First-principles data

CNb (space group P6₃/mmc, no. 194) by WC → calculated E_gap 0.00 eV; vs experimental value: CNb (phase not stated): band gap 0 eV (a metal, no gap)
CdMgO₆Zn₄ (space group P2/m, no. 10), (001) in-plane biaxial strain of -1.6% by r2SCAN meta-GGA → calculated E_gap 1.36 eV
Ag₂BaSe₄Sn (space group I222, no. 23), uniaxially strained by +3% along [001], zero transverse strain by PBE0 → calculated E_gap 1.49 eV; vs experimental value: unstrained Ag2BaSe4Sn (I222): band gap 1.42 eV (298 K, diffuse reflectance)
V2O5, sheet, +1.5% biaxial strain in its plane by HSEsol → calculated E_gap 2.83 eV
ordered Hf₀.₅Zr₀.₅Se₂ (space group P3̄m1, no. 164), (0001) in-plane biaxial strain of +2% by DFT-LDA (remark: doubtful: the gap is so narrow that the bands may be crossed or inverted) → calculated E_gap 0.04 eV
BePb₂Sn₂Te₅ (space group P4mm, no. 99) by r2SCAN meta-GGA → calculated E_gap 0.00 eV
O₄TiV (space group Cmmm, no. 65) by PBE+U → calculated E_gap 0.81 eV
AlInN₄Sc₂ (space group Pmmm, no. 47), under biaxial strain of +1.5% in the (001) plane, other dimensions fixed by DFT (PBEsol) → calculated E_gap 0.83 eV
rock-salt OZn by HSE06@PBE → calculated E_gap 2.44 eV; vs experimental value: OZn (P63mc): band gap 3.37 eV (300 K)
AlGaIn₂O₆ (space group P6̄m2, no. 187), (0001) in-plane biaxial strain of +2.4% by DFT (PBEsol) → calculated E_gap 1.59 eV
SnGeSeTe (space group R3m), +1.12% shear strain between [0001] and [1-100] by HSE06@PBE → calculated E_gap 0.60 eV
CsAg2In2As3 (space group P-4m2), +1.5% biaxial strain in the (001) plane, other dimensions held by PW91 → calculated E_gap 0.00 eV
O₂Si (space group Ibam, no. 72), under 8 GPa pressure by HSE06@PBE → calculated E_gap 6.93 eV; vs experimental value: O2Si (quartz, P3121) at ambient pressure: band gap 9.0 eV (approximate)
CNaO₂ (space group P2₁/c, no. 14) by DFT (PBEsol) → calculated E_gap 3.31 eV
CoGeNiSi (space group Pm, no. 6) by MS2 → calculated E_gap 0.00 eV
ordered GaP₀.₅As₀.₅ (space group Cmm2, no. 35), uniaxial [100] strain of -2% by DFT (PBEsol) → calculated E_gap 1.00 eV; vs experimental value: unstrained GaP0.5As0.5 (alloy, F-43m): band gap 2.0 eV (300 K)
Ge₂HfO₈Zr (space group I4̄, no. 82) by revTPSS → calculated E_gap 3.99 eV
GaN, uniaxial [11̄00] strain of +1% by DFT (PBE) → calculated E_gap 1.87 eV; vs experimental value: unstrained GaN (P63mc): band gap 3.5 eV (bulk)
BrCl₂Rb₃ (space group P6̄m2, no. 187) by HSE06@PBE → calculated E_gap 5.35 eV
spinel Co₂NiS₄, (110) in-plane biaxial strain of -1.2% by DFT (PBEsol) → calculated E_gap 0.00 eV; vs experimental value: unstrained Co2NiS4 (spinel, Fd-3m): band gap 0 eV (metallic, no gap)
Cu2Ti3TeP6O24 (space group R3), +1.5% biaxial strain in the (0001) plane by PBE0+D3(BJ) → calculated E_gap 2.97 eV
cubic CW by r²SCAN+D3(BJ)-ATM+SOC → calculated E_gap 0.00 eV; vs experimental value: band gap 0 eV (cubic, a metal, no gap)
WMoS2Se2 (space group P-3m1), -1% uniaxial strain along [1-100] by HSE06@PBE → calculated E_gap 0.88 eV; vs experimental value: WMoS2Se2 (alloy, P63/mmc): optical gap 1.74 eV (nanostructure, UV-Vis absorbance)
ordered In₀.₅Ga₀.₅Se (space group P6̄m2, no. 187) by AM05 → calculated E_gap 0.38 eV